First-principles data

| formula | symmetry | case | theory | result | expt. |
|---|---|---|---|---|---|
| V₃N | P6₃22 | - | optB86b-vdW | mean atomic volume 11.3 Å3/atom | - |
| Ba₄Zn₅Bi | C2/m | - | DFT (r2SCAN) | mean atomic volume 31.3 Å3/atom | - |
| AuSbAs₂ | I-42d | - | hybrid DFT (HSE06) | formation energy per atom 0.10 eV atom⁻¹ | - |
| SnGe₉ | R3m | - | MVS | computed direct band gap 0.491 eV | Ge0.9Sn0.1 (alloy, Fd-3m): smallest direct gap 0.53 eV (film, 59 nm, 82 K, photovoltage spectroscopy) |
| ZnIn3AsTe4 | P1 | - | PET-OMat-S+D3(BJ) (machine-learned potential) | mean atomic volume 31.9 Å3/atom | - |
| Hf₂TaNbC₄ | Pmm2 | - | DFT (PBEsol) | intrinsic resistivity at 300 K 20.7 micro-ohm cm | - |
| NbPt₃ | P6₃/mmc | - | DFT (r2SCAN) | mean atomic volume 15.7 Å3/atom | NbPt3 (P21/m): volume 15.35 Å³/atom (diffraction) |
| Ir₄Pt₂NiRhAl₄ | I4mm | - | DFT (r2SCAN) | formation energy per atom -0.60 eV atom⁻¹ | - |
| MnMoCo₂ | P4/mmm | - | MACE-MPA-0 (machine-learned potential) | mean atomic volume 11.8 Å3/atom | - |
| SrGa₂S₄ | I422 | - | DFT (PBEsol) | C33 116.7 GPa; C44 23.03 GPa; max. Γ phonon freq. (computed cell) 392.7 cm-1; Poisson's ratio from the Hill-averaged bulk and shear moduli 0.243; polycrystalline longitudinal sound velocity 4.381 km s⁻¹; S-wave velocity of the polycrystalline material 2.554 km s⁻¹ | - |
| Ti₂Ir₂BiSb | P-4m2 | constrained to the Hf₂Ir₂BiSb lattice | PET-OMAD-S (machine-learned potential) | lowest optical phonon frequency at Γ (imaginary shown as negative) 58.68 cm-1 | - |
| SrAu₂InSn | Imm2 | - | HSE03 | lowest optical phonon frequency at Γ (imaginary shown as negative) 19.85 cm-1 | - |